Simulation summary

| Formula | Symmetry | Case | lab value | Method | Remark | Result |
|---|---|---|---|---|---|---|
| TiMoVN3 | #44 | - | - | SCAN | - | mean density of states in a window of roughly ±0.2 eV centred on EF 0.609 states/eV per atom |
| Ga3AlAs4 | #160 | - | - | PET-MAD-S 1.6 (machine-learned potential) | - | average volume per atom 23 Å3/atom |
| alpha-alane (AlH3) | - | -0.8% equibiaxial strain in (0001) | unstrained AlH3 (R-3c): optical gap = 3.72 eV (powder, UV-vis diffuse reflectance absorption edge) | GW (G₀W₀@PBE) | - | theoretical band gap 4.3 eV |
| orthorhombic Ca2Si | - | - | - | DFT (r2SCAN) | - | lowest q = 0 optical phonon frequency ν_opt (minus sign if imaginary) 93.31 cm⁻¹ |
| PdCo2 | #164 | - | - | DFT (PBEsol) | - | magnetization M 1.3 μB per atom |
| ZnCuO2 | #123 | fixed ZnCdO2 cell | - | DFT (PBEsol) | - | mean nearest-neighbour (NN) spacing 2.256 Å; mean distance between the copper site and the 6 closest atoms 2.261 Å |
| In2Ga2AsSb3 | #160 | - | - | LAK | doubtful: it includes the strain energy of another functional's geometry | formation energy from the elements -0.3 eV per atom |
| Au2InSn | #99 | at 4 GPa | - | DFT (PBEsol) | - | mean density of states in a window of roughly ±0.2 eV centred on EF 0.327 states/eV per atom; ⟨vF⟩ 10.24 10⁵ m/s |
| Fe3Rh2Co3Ga2 | #99 | - | - | DFT (LDA) | - | magnetization M 1.4 μB per atom |
| InGaAl2O6 | #8 | under uniaxial strain of -2% in the [100] direction | - | DFT (PBE) | - | largest Ga–ligand distance in the first coordination shell 1.952 Å; mean ε_trans 0.610 % |
| NbSeTe | #187 | - | - | DFT (LDA) | - | mean density of states in a window of roughly ±0.2 eV centred on EF 1.076 states/eV per atom |
| CdSnO3 | #155 | - | CdSnO3 (Pnma): band gap = 3.0 eV (powder) | RPBE | - | theoretical Eg (direct) 0.757 eV |
| wurtzite HgTe | - | at 0.5 GPa | - | PET-MAD-S 1.6 (machine-learned potential) | - | ΔH relative to P3221 -31.87 meV atom⁻¹ |
| ScCl3 | - | atomically thin sheet | - | DFT (PBEsol) | - | ionization potential (IP) 8.1 eV |
| Ga2InAs3 | #44 | - | - | DFT (PBE) | - | average volume per atom 26 Å3/atom |
| Pb3Ta2O8 | C2 | - | - | hybrid DFT (HSE06) | - | theoretical band gap 4.1 eV |
| GaAl2As3 | P3m1 | +1.6% uniaxial strain along [1-100] | - | PET-OMAD-S+D3(BJ) (machine-learned potential) | - | strain energy 1.700 meV atom⁻¹; σ (uniaxial, tension positive) 1.562 GPa |
| Ni2SeO | P4/mmm | at 5 GPa | - | WC | doubtful | magnetization M 0.1 μB per atom |
| GaAlP2 | #156 | P3m1 site ordering, fraction of unlike pairs = 25% | - | PET-OMat-S (machine-learned potential) | - | average volume per atom 21 Å3/atom |
| Mg4CdO5 | Immm | at 4 GPa | - | DFT (PBEsol) | - | theoretical band gap 2.4 eV |
| hexagonal-diamond Ge | P63/mmc | +1.6% uniaxial strain along [11-20] | - | DFT (r2SCAN) | - | strain energy 2.349 meV atom⁻¹; σ (uniaxial, tension positive) 2.075 GPa |
| Cr3Co3Ir2 | #187 | - | - | DFT (r2SCAN) | - | mean density of states in a window of roughly ±0.2 eV centred on EF 1.019 states/eV per atom |
| FeGa2Te4 | #111 | at 3 GPa | - | r²SCAN+rVV10 | - | max. atomic spin moment ms 3.258 Bohr magnetons |
| ZrSSe | #156 | uniaxially strained by +2.4% along [11-20], zero transverse strain | - | PBE+D3(BJ) | - | mean nearest-neighbour (NN) spacing 2.597 Å; shortest Zr nearest-neighbour distance 2.553 Å; largest Zr–ligand distance in the first coordination shell 2.710 Å |
| CsTlPtCl3Br3 | #160 | - | - | DFT (PBE) | - | electron effective mass 0.74 mₑ |
| WSSe | - | atomically thin sheet, +0.5% in-plane biaxial strain | - | HSE06@PBE | - | theoretical band gap 2.2 eV |
| Y2Al3B3N8 | Pm | - | - | DFT (PBEsol) | - | mh* (harmonic average over directions) 1.467 mₑ |
| AuAlGa | #216 | - | - | DFT (r2SCAN) | - | bulk modulus B0 109 GPa |
| CaF2-type NiSi2 | - | - | volume = 13.17 Å³/atom (diffraction) | DFT (r2SCAN) | - | average volume per atom 13 Å3/atom |
| forsterite (Mg2SiO4) | Pnma | at 7.5 GPa | Mg2SiO4 (Pnma) at ambient pressure: volume = 10.34 Å³/atom (diffraction) | DFT (r2SCAN) | - | average volume per atom 10 Å3/atom |
| PtAgCuAl | #47 | under uniaxial strain of -1% in the [010] direction | - | DFT (r2SCAN) | - | average volume per atom 14 Å3/atom |
| SnSi2O6 | #5 | - | - | AM05 | - | theoretical Eg (direct) 3.712 eV |